Simulation summary

When monoclinic Cl4F2Rb2Si (No. 12) is calculated with DFT-HSE06, the density is 2.664 g/cm³, the mean distance to the nearest neighbour is 2.249 Å, the lattice constant a is 11.62 Å, the lattice constant b is 7.119 Å, the lattice constant c is 7.064 Å and the β of the conventional cell is 126.1 °.
When tetragonal AuBaCuGe2 (No. 119) is calculated with PET-OMat-S (machine-learned potential), the bulk modulus is 63 GPa.
We ran DFT-HSE06 on tetragonal Ga2GeMgN4 (No. 121) and found that its computed smallest direct gap is 3.429 eV.
When tetragonal InK2Sr (No. 123) is calculated with mBEEF, the volume is 52 Å³ per atom.
We ran DFT-r2SCAN on BaYAgTe3 (Cmcm) and found that its lattice constant a is 4.530 Å, its lattice constant b is 15.10 Å, its lattice constant c is 11.50 Å, its density is 6.052 g/cm³ and its mean distance to the nearest neighbour is 2.965 Å. Measurements on it find a = 4.477, b = 14.856, c = 11.336 Å (diffraction, on the paper's own axes).
When tetragonal Ni2PdSn (No. 123) is calculated with LDA (VWN) (remark: doubtful: the average over energy may be far from the value at the Fermi level itself, and can even change the other way), the density of states within about 0.2 eV of the Fermi level is 0.595 states/eV per atom.
When rhombohedral Ba2LuO6Sb (No. 166) (same cell size and shape as Ba2LuBiO6) is calculated with DFT-PBEsol, the lowest optical phonon at the zone centre (negative if imaginary) is 23.84 cm⁻¹, the mean electronic relative permittivity is 4.451, the long-wavelength refractive index (mean over directions) is 2.110 and the birefringence (extraordinary less ordinary index) is -0.003.
When tetragonal KSr3Zn2 (No. 99) is calculated with SevenNet-0 (machine-learned potential) (remark: without LO-TO splitting), the highest zone-center phonon frequency is 108 cm⁻¹.